First-principles data

According to DFT-PBEsol, Ca2 O6 Pb1 Ti1 (P4/mmm) has a volume of 13 Å³/atom.
At the MACE-MPA-0 (machine-learned potential) level, Si6 Ta1 Ti1 V1 (P2) (-3% biaxial strain parallel to (001)) shows a volume of 13 Å³/atom.
According to DFT-PBE, CsCuI3 (P63/mmc) has a volume of 39 Å³/atom.
As measured, WN (P-6m2) has a volume of 10.23 Å³/atom (diffraction). At the PET-OMat-S (machine-learned potential) level, WN (P63mc) shows a volume of 10 Å³/atom.